Pb2HfTiO6 (space group Pmm2), (001) biaxial strain, ε = +0.5% by DFT (PBEsol) => calculated smallest direct gap 2.353 eV
colquiriite-type LiCaGaF6 by DFT (r2SCAN) => calculated smallest direct gap 7.211 eV
NaLiNb2O6 (space group R3), under uniaxial strain of -2.4% in the [0001] direction by DFT (r2SCAN) => calculated smallest direct gap 3.724 eV
monoclinic HfO2 (space group P21/c), +2% biaxial strain in the (001) plane by HSE06@PBE => calculated smallest direct gap 5.801 eV; vs measured: unstrained HfO2 (monoclinic, P21/c): smallest direct gap 5.61 eV (powder, 300 K, diffuse reflectance)
AuSbO2 (space group P3m1) by DFT (PBEsol) => calculated smallest direct gap 1.392 eV
sinoite (Si2N2O), (001) biaxial strain, ε = -4.5% by HSE06@PBE => calculated smallest direct gap 7.281 eV
In3GaP2As2 (space group Cm), under uniaxial strain of +1% in the [010] direction by HSE06@PBE => calculated smallest direct gap 0.825 eV
SnSi6C7 (space group R3m), -1.2% uniaxial strain along [0001] by GFN1-xTB (tight binding) => calculated smallest direct gap 2.742 eV
TlCl (space group Cmcm) by DFT (PBE) => calculated smallest direct gap 2.633 eV; vs measured: TlCl (CsCl structure, Pm-3m): smallest direct gap 3.41 eV (4.2 K, X6+ to X6-)
SiGe5N8 (space group Pm), +1.5% (010) biaxial strain, out-of-plane dimension fixed by HSE06@PBE => calculated smallest direct gap 3.608 eV
Hf3TiSe8, 2D slab, ε_yy = +1%, other strain components zero, y in-plane and ⊥ shortest lattice vector by rev-vdW-DF2 => calculated smallest direct gap 0.207 eV
CuF (space group P63mc) by hybrid DFT (HSE06) => calculated smallest direct gap 2.377 eV